First-principles data

Within r2SCAN+rVV10, Cs2NaInBi2 (space group Ibam) is found to have a volume of 40.5 Å³/atom.
Within DFT (r2SCAN), Mg3Ga8Al2Sn3P16 (space group P23, no. 195) is found to have a volume of 22.0 Å³/atom.
Within DFT (r2SCAN), Cu3Au-type Ni3Pt is found to have a volume of 11.9 Å³/atom.
Within DFT (r2SCAN), Na3CrGe12Te16 (space group R3m, no. 160) is found to have a volume of 28.5 Å³/atom.
Ni2PtGa3 (space group P6/mmm, no. 191) was studied in DFT (r2SCAN), where its volume equals 15.1 Å³/atom.
Within r2SCAN+rVV10, GdSc22AlTe12S24 (space group Pmm2) is found to have a volume of 24.9 Å³/atom.
Within hybrid DFT (HSE06), Si3AsN3 (space group P63mc) is found to have a volume of 13.3 Å³/atom.
YNbMoAl4 (space group I-4m2, no. 119) was studied in DFT (r2SCAN), where its volume equals 17.8 Å³/atom.
CsZr4N5 (space group P-6m2) was studied in r2SCAN+rVV10, where its volume equals 14.2 Å³/atom.
Within r2SCAN+rVV10, Ba2Pr2Bi3 (space group R-3m, no. 166) is found to have a volume of 43.1 Å³/atom.
Measurements on BP (F-43m) find a volume of 11.77 Å³/atom (diffraction). BP (space group P6_3mc, no. 186) was studied in DFT (r2SCAN), where its volume equals 11.7 Å³/atom.
Within DFT (r2SCAN), TlScSiS4 (space group C2/m, no. 12) is found to have a volume of 25.3 Å³/atom.
Ba3La4O9 (space group R3, no. 146) was studied in hybrid DFT (HSE06), where its volume equals 19.6 Å³/atom.
luzonite Ga0.75Al0.25As (space group P-43m, no. 215) was studied in r2SCAN+rVV10, where its volume equals 22.6 Å³/atom.
Within DFT (r2SCAN), Na6LiAl3Ge2O12 (space group P2/m, no. 10) is found to have a volume of 9.6 Å³/atom.
Within DFT (r2SCAN), KMg2RhSb3O11(OH) (space group P-1) is found to have a volume of 12.4 Å³/atom.
Zr16Co2As17 (space group P-3m1, no. 164) was studied in DFT (r2SCAN), where its volume equals 19.8 Å³/atom.
Within DFT (r2SCAN), GeSi38BC39As (space group P1) is found to have a volume of 10.4 Å³/atom.
Within DFT (r2SCAN), Li2TiTeO6 (space group Pnn2) is found to have a volume of 10.4 Å³/atom.
YAl3S6 (space group P4/ncc, no. 130) was studied in DFT (r2SCAN), where its volume equals 22.8 Å³/atom.
Within DFT (r2SCAN), NaBaB5O9 (space group P21/c) is found to have a volume of 11.7 Å³/atom.
Ta4Si3N8 (space group P6_3/mmc, no. 194) was studied in DFT (r2SCAN), where its volume equals 9.5 Å³/atom.
GdMgZn2N16H32Cl8 (space group C2/m, no. 12) was studied in r2SCAN+rVV10, where its volume equals 9.8 Å³/atom.
Within DFT (r2SCAN), BaFe6Co6Sn6 (space group P-3, no. 147) is found to have a volume of 17.8 Å³/atom.